First-principles data

DFT (PBEsol) gives the (100) surface of YAl3N4 (C2/m) (9.9 Å film) a conduction band minimum below the vacuum level of 2.71 eV.
MACE-MPA-0 (machine-learned potential) predicts that Be3ZnO4 (Amm2) has an average volume per atom of 8.7 Å3/atom.
DFT (PBEsol) predicts that the Rb2SnO2 (100) surface (P212121) (thickness t = 11.8 Å) has a conduction band minimum below the vacuum level of 1.06 eV.
HSEsol predicts that C(Ge) in a sheet of GeSe (+0.75% in-plane biaxial strain, 1 in 16 substituted) has a conduction band minimum below the vacuum level of 4.01 eV.
r2SCAN meta-GGA predicts that the FeB-type HfSi (100) surface (Pnma) (thickness t = 6.8 Å) has an avg. NN distance rNN of 2.527 Å, a slab thickness between the outermost nuclei of 5.194 Å and a minimum interatomic distance of 2.417 Å.
DFT (PBE) gives Al5P4As (I-4) a K0 of 80 GPa.
CHGNet 0.3.0 (machine-learned potential) predicts that pyrite PdSe2 has an average volume per atom of 20.2 Å3/atom. In experiments on PdSe2 (Pbca), the volume is 21.20 Å³/atom (diffraction).
DFT (PBEsol) gives the GaAlN2 (11-20) surface (R3m) (thickness t = 6.3 Å) a VBM depth below vacuum of 5.81 eV.
rev-vdW-DF2 predicts that a two-dimensional crystal of MnPSe3 (R-3) (2 layers thick) (remark: not the ground state) has a cleaving energy of 0.31 J/m2.
PBEsol+U gives Mg6CdZnO8 (P2/m) a theoretical width of the largest electronic gap close to EF of 2.733 eV and a theoretical gap between the highest occupied and lowest unoccupied levels of 2.733 eV.
SCAN predicts that InAl2GaO6 (R3) (remark: doubtful: it includes the strain energy of another functional's geometry) has an energy of mixing ΔE_mix (reference states: InAl3O6 and InGa3O6, both in space group R3) of 12.71 meV atom⁻¹.
DFT (PBEsol) predicts that V(Be)^{0} in BeTiB (P-6m2) (simulation box of 24 atoms) has an average DOS within approximately ±0.4 eV of the Fermi level of 0.508 states/eV per atom.
MACE-MPA-0 (machine-learned potential) predicts that the (11-20) surface of Si2CGe (P3m1) (8.5 Å film) has a specific surface energy of 0.66 J/m2.
DFT (PBE) predicts that the AuAg2 (10-11) surface (P-3m1) (thickness t = 7.2 Å) has an average DOS within approximately ±0.2 eV of the Fermi level of 0.344 states/eV per atom.
HSE06@PBE gives the SnO2 (0001) surface (P3221) (thickness t = 8.4 Å) a VBM depth below vacuum of 8.75 eV. Experimentally, SnO2 (P42/mnm) has an ionisation energy of 7.9 eV (valence band maximum relative to vacuum).
r2SCAN meta-GGA predicts that a neutral Lu vacancy in LuAu2In (Fm-3m) (32-atom cell) has an average DOS within approximately ±0.4 eV of the Fermi level of 0.380 states/eV per atom.